{"compound": "AlGaSc2O6", "space_group": "Cm", "method": "vdW-DF-cx", "volume [Å³ per atom]": 11.1}
{"compound": "CuAl", "space_group": "Pm-3m", "system": "at 4 GPa", "method": "r2SCAN", "volume [Å³ per atom]": 12.6, "experiment": "CuAl (C2/m) at ambient pressure: volume = 14.03 Å³/atom (diffraction)"}
{"compound": "ordered ZnS0.5Se0.5", "space_group": "P3m1", "system": "-1% biaxial strain in the (0001) plane", "method": "PBE", "volume [Å³ per atom]": 21.5}
{"compound": "TaAlBa2Se6", "space_group": "P4/mmm", "system": "at 1 GPa", "method": "SevenNet-0 (machine-learned potential)", "volume [Å³ per atom]": 26.9}
{"compound": "MgZn5O6", "space_group": "Cm", "method": "PBEsol", "volume [Å³ per atom]": 11.8}
{"compound": "Pd2HfTe4Se2", "space_group": "P3m1", "method": "PBE+D3(BJ)", "volume [Å³ per atom]": 23.9}
{"compound": "Al4PAs2Sb", "space_group": "Pm", "system": "-2.25% biaxial strain in the (010) plane", "method": "PBEsol", "volume [Å³ per atom]": 23.0}
{"compound": "CdZnLi2P2", "space_group": "P-4m2", "system": "+1% uniaxial strain along [100]", "method": "PBE", "volume [Å³ per atom]": 17.6}
{"compound": "TiCrCSi", "space_group": "R3m", "system": "at 6 GPa", "method": "revTPSS", "volume [Å³ per atom]": 11.3}
{"compound": "Fe7Cr5Y", "space_group": "Imm2", "system": "+2% biaxial strain in the (001) plane", "method": "PET-OMat-S (machine-learned potential)", "volume [Å³ per atom]": 12.8}
{"compound": "Al3GaO6", "space_group": "R32", "system": "R32 order with 39% unlike pairs", "method": "PBE", "volume [Å³ per atom]": 9.1}
{"compound": "AlB3N4", "space_group": "Pmm2", "system": "at 1 GPa", "method": "PET-OMAD-S+D3(BJ) (machine-learned potential)", "volume [Å³ per atom]": 9.9}
{"compound": "Cd6SeSTe4", "space_group": "P3", "system": "-2.4% uniaxial strain along [1-100]", "method": "LDA", "volume [Å³ per atom]": 30.2}
{"compound": "InSc6YN8", "space_group": "Cmmm", "system": "+3% biaxial strain in the (001) plane", "method": "PET-OMAD-S (machine-learned potential)", "volume [Å³ per atom]": 12.3}
{"compound": "Nb2Ba2O7", "space_group": "Cmc2_1", "method": "PBEsol", "volume [Å³ per atom]": 14.5}
{"compound": "B4P2AsSb", "space_group": "Pmm2", "system": "+1% uniaxial strain along [001]", "method": "r2SCAN", "volume [Å³ per atom]": 13.7}